Calculated properties

ordered Hf$_{0.5}$Zr$_{0.5}$Se$_{0.75}$S$_{1.25}$, two-dimensional (2D) nanosheet by BLYP -> ionisation energy 5.77 eV
trigonal ordered Sn$_{0.5}$Si$_{0.5}$C (P3m1, no. 156), Sb$_{\mathrm{Sn}}$ (site 1 of 3), 1 in 9 by DFT (PBEsol) -> substitution energy 1.40 eV
monoclinic NbHfS$_4$ (P2/m, no. 10), two-dimensional (2D) nanosheet, 1 layer by PET-OMat-S (machine-learned potential) (remark: doubtful: it includes the strain energy of another functional's geometry) -> heat of formation -1.25 eV per atom
tetragonal Sc$_5$Al$_2$N$_7$ (I-4m2, no. 119), C$_{\mathrm{N}}$ (site 3 of 4), 7.14% C by DFT (PBEsol) -> net spin magnetisation per cell 1 μB, maximum local spin moment 0.344 μB
tetragonal WTeMo$_2$O$_{12}$ (I4mm, no. 107) by DFT (PBE) -> heat of formation -1.69 eV per atom
TiSnSe (P3m1), (11-20) surface, 5.0 Å film by r2SCAN meta-GGA -> D(E) averaged from about 0.2 eV below to about 0.2 eV above E$_F$ 0.392 states/eV per atom
alpha-cristobalite SiO2 (P41212), (100) surface, 5.0 Å film by DFT-LDA -> E$_{surf}$ 0.90 J/m^2 [experiment: SiO2 (amorphous): mean surface energy = 0.26 J/m² (siloxane (Si-O-Si) surface)]
Co2Cu (P-3m1) by r2SCAN meta-GGA -> D(E) averaged from about 0.4 eV below to about 0.4 eV above E$_F$ 0.657 states/eV per atom, near-E$_F$ spin polarization -59.34 %, maximum local spin moment 1.898 μB
orthorhombic ordered Sn$_{0.5}$Ge$_{0.5}$Se (Cmc2$_1$, no. 36) by r2SCAN meta-GGA -> cell volume per atom 26.1 Å³/atom
m-lanthanum niobate by DFT (PBE) -> calculated band-gap energy 3.56 eV [experiment: band gap = 4.35 eV (monoclinic fergusonite, powder, UV-vis diffuse reflectance)]
(11-20) hexagonal NbNaSeS surface (P-6m2, no. 187), 6.8 Å film by DFT-LDA -> CBM depth below vacuum 3.62 eV
trigonal In$_6$N$_2$As$_3$Sb (P3m1, no. 156), V$_{\mathrm{As}}$[0] (site 3 of 3), 36-atom cell by DFT-LDA -> mean outward displacement of first-shell atoms from the defect site -0.450 Å, max. displacement of host atoms 0.661 Å
Ti3IrSi4 (Pm), Zn substituting for Si (site 1 of 4), 1 in 16 by r2SCAN meta-GGA (remark: doubtful: it includes the strain energy of another functional's geometry) -> substitution energy 0.58 eV
Nb3Mo3Al2C4 (P-3m1) by r2SCAN meta-GGA -> D(E) averaged from about 0.4 eV below to about 0.4 eV above E$_F$ 0.469 states/eV per atom
(010) orthorhombic W$_3$V surface (Cmmm, no. 65), 8.9 Å film by r2SCAN meta-GGA -> mean nearest-neighbor separation 2.644 Å, film thickness (nucleus to nucleus) 6.576 Å, minimum interatomic distance 2.623 Å
orthorhombic LiMgN (lithium magnesium nitride) (Pnma, no. 62), Mg$_{\mathrm{Li}}$[0], 24-atom cell, from the pure elements by DFT-LDA (remark: doubtful: it includes the strain energy of another functional's geometry) -> defect formation enthalpy ΔH$_f$ 1.75 eV
(11-20) trigonal ordered Cd$_{0.5}$Zn$_{0.5}$Se surface (P3m1, no. 156), 8.4 Å film by DFT (PBE) -> mean nearest-neighbor separation 2.490 Å, film thickness (nucleus to nucleus) 6.985 Å, minimum interatomic distance 2.408 Å
O3-NaCoO2 (R-3m), (11-20) surface, 10.1 Å film by MACE-MPA-0 (machine-learned potential) -> E$_{surf}$ 0.99 J/m^2
CdTe (cadmium telluride), (110) slab, about 14 Å thick, with Se for the outermost Te by optB88-vdW -> ionisation energy 5.38 eV
Li2TaNbO6 (R-3), W substituting for Nb, 1 in 4 by DFT (PBEsol) (remark: doubtful) -> net spin magnetisation per cell 0.006 μB, maximum local spin moment 0.001 μB
Sc3C2F (P-3m1), neutral C vacancy, 24-atom cell, from the pure elements by SevenNet-0 (machine-learned potential) -> defect formation enthalpy ΔH$_f$ 1.66 eV
VMoCo2Ni2 (C2) by TPSS -> D(E) averaged from about 0.4 eV below to about 0.4 eV above E$_F$ 1.152 states/eV per atom
rhombohedral Bi$_3$Se$_4$ (R-3m, no. 166), two-dimensional (2D) nanosheet, 2 layers by PBE+D3(BJ) -> mean nearest-neighbor separation 2.904 Å, height difference Δz between the highest and lowest atoms 22.48 Å, mean interlayer distance 12.47 Å
(10-10) trigonal Hf$_2$CN surface (P-3m1, no. 164), 8.2 Å film by PET-MAD-S 1.6 (machine-learned potential) -> E$_{surf}$ 2.85 J/m^2